[PBEsol] orthorhombic Fe2SnZr2 [Cmmm]: longitudinal sound velocity vl (polycrystalline) = 4.954 km s⁻¹, transverse acoustic velocity vT in polycrystalline form = 2.478 km s⁻¹, elastic Debye temperature θD = 320.0 K
[PBEsol] rhombohedral GePbSeTe [R3m], lattice fixed to that of PbSnSeTe: mean nearest-neighbour distance = 2.939 angstrom, mean Ge-site bond distance (CN = 6) = 3.005 angstrom
[HSE06] hexagonal Al2CoSi [P63/mmc]: density of states N(E) averaged over approximately EF ± 0.2 eV = 0.211 states/eV per atom
[LDA] orthorhombic BTi [Cmcm]: V/N = 10.1 Å³/atom [experiment: BTi (Pnma): volume = 10.67 Å³/atom (diffraction)]